Computed values

derived from HSE06 and from r²SCAN's bands with HSE06's correction to the gap (with spin-orbit coupling) run on LuAgSe2 in P-3m1, temperature: 300, carriers: holes, doping: 19 finished: calculated fundamental gap including spin–orbit effects = 1.84 eV
derived from HSE06+D3 and from r²SCAN's bands fitted to HSE06's (with spin-orbit coupling) run on MgAl2Se4 in R-3m finished: calculated fundamental gap including spin–orbit effects = 2.11 eV
r²SCAN's bands with HSE06's correction to the gap (with spin-orbit coupling) run on MgIBr in R3m finished: calculated fundamental gap including spin–orbit effects = 3.88 eV
derived from HSE06 and from r²SCAN's bands fitted to HSE06's (with spin-orbit coupling) run on CuBe2GaS4 in I-4, temperature: 300, bands: hse06, carriers: holes, doping: 19 finished: calculated fundamental gap including spin–orbit effects = 3.35 eV
derived from HSE06 and from r²SCAN's bands with HSE06's correction to the gap (with spin-orbit coupling) run on Ca3TeBr4 in P-3m1, temperature: 300, carriers: holes, doping: 19 finished: calculated fundamental gap including spin–orbit effects = 3.16 eV
derived from HSE06 and from r²SCAN's bands fitted to HSE06's (with spin-orbit coupling) run on PdGeS3 in Pmma, temperature: 300, bands: hse06, carriers: holes, doping: 19 finished: calculated fundamental gap including spin–orbit effects = 2.46 eV
derived from HSE06 and from r²SCAN's bands fitted to HSE06's (with spin-orbit coupling) run on Pb3Zr2TiO9 in P3m1 finished: calculated fundamental gap including spin–orbit effects = 3.76 eV
r²SCAN's bands with HSE06's correction to the gap (with spin-orbit coupling) run on CaSnN2 in R-3m, temperature: 300, carriers: holes, doping: 19 finished: calculated fundamental gap including spin–orbit effects = 2.85 eV; vs observed: band gap = 2.3 eV (UV-vis diffuse reflectance)
r²SCAN's bands with HSE06's correction to the gap (with spin-orbit coupling) run on MgGeTeO6 in P312, temperature: 300, carriers: electrons, doping: 19 finished: calculated fundamental gap including spin–orbit effects = 4.86 eV
DFT-HSE06 run on LaAcAl2O6 in P4/mmm finished: calculated fundamental gap including spin–orbit effects = 5.04 eV
r²SCAN's bands with HSE06's correction to the gap (with spin-orbit coupling) run on orthorhombic PbCl2, temperature: 300, carriers: holes, doping: 19 finished: calculated fundamental gap including spin–orbit effects = 4.08 eV; vs observed: band gap = 4.86 eV (orthorhombic, 5 K, from n=1 and n=2 excitons, assumed hydrogenic, exciton series)
r²SCAN's bands with HSE06's correction to the gap (with spin-orbit coupling) run on CsRbSn2O3 in R-3m, temperature: 300, carriers: holes, doping: 19 finished: calculated fundamental gap including spin–orbit effects = 1.74 eV
r²SCAN's bands with HSE06's correction to the gap (with spin-orbit coupling) run on SiHI in P2_1/m, temperature: 300, carriers: holes, doping: 19 finished: calculated fundamental gap including spin–orbit effects = 2.14 eV
r²SCAN's bands with HSE06's correction to the gap (with spin-orbit coupling) run on RbKSn2O3 in R-3m, temperature: 300, carriers: holes, doping: 19 finished: calculated fundamental gap including spin–orbit effects = 1.63 eV
r²SCAN's bands with HSE06's correction to the gap (with spin-orbit coupling) run on RbAcO2 in R-3m, temperature: 300, carriers: holes, doping: 19 finished: calculated fundamental gap including spin–orbit effects = 4.02 eV
derived from HSE06 and from r²SCAN's bands with HSE06's correction to the gap (with spin-orbit coupling) run on BeIBr in Pmm2, temperature: 300, carriers: holes, doping: 19 finished: calculated fundamental gap including spin–orbit effects = 3.45 eV